Calculated properties

| compound | space group | functional | volume [Å3/atom] | observed |
|---|---|---|---|---|
| Ti4NiCd4 | No. 139 | DFT-r2SCAN | 17.8 | - |
| Ni2SnSb | No. 51 | r²SCAN+rVV10 | 16.8 | - |
| Rh7PdZn6Te | No. 156 | DFT-r2SCAN | 14.0 | - |
| KPa2ScP4 | No. 166 | DFT-r2SCAN | 24.8 | - |
| Cu3Cr2IrO6 | No. 12 | DFT-r2SCAN | 11.2 | - |
| Ti3WSiB7 | Cmcm | DFT-PBEsol | 9.0 | - |
| NaBaScMoO6 | No. 216 | DFT-r2SCAN | 13.0 | - |
| CdClF | R-3m | HSE06+D3 | 18.6 | - |
| Nb3Co2Si | No. 227 | DFT-r2SCAN | 14.4 | - |
| CuSe | No. 216 | DFT-r2SCAN | 20.1 | CuSe (P63/mmc): volume 19.31 Å³/atom (diffraction) |
| Li18(AsO5)(AsO4)5 | No. 1 | r²SCAN+rVV10 | 10.2 | - |
| BaBiO3 | No. 147 | DFT-r2SCAN | 19.6 | BaBiO3 (C2/m): volume 16.42 Å³/atom (diffraction) |
| BiBO3 | No. 14 | DFT-r2SCAN | 13.1 | volume 13.07 Å³/atom (diffraction) |
| Mg5TeSe3S | P21 | DFT-r2SCAN | 26.8 | - |
| Cu2Nb7TcO20F | No. 8 | r²SCANh | 10.9 | - |
| As4P7 | No. 15 | vdW-DF3-opt2 | 23.1 | - |
| Ni8PdPt3Ir4O32 | No. 3 | DFT-r2SCAN | 9.8 | - |
| LiNbO3-type ZnSnO3 | R3c | r²SCANh | 11.1 | - |
| AcNi2As2 | P4/nmm | DFT-r2SCAN | 18.0 | - |
| Ru3Al2Si2 | I4/mmm | DFT-r2SCAN | 13.1 | - |
| Mn9Pd10Ge8 | No. 146 | DFT-r2SCAN | 15.1 | - |
| SrRuO4 | No. 141 | DFT-r2SCAN | 16.6 | - |
| Rh4Pd4Zn6Te | No. 99 | DFT-r2SCAN | 14.7 | - |
| ScZr8O9 | P-6 | DFT-r2SCAN | 12.8 | - |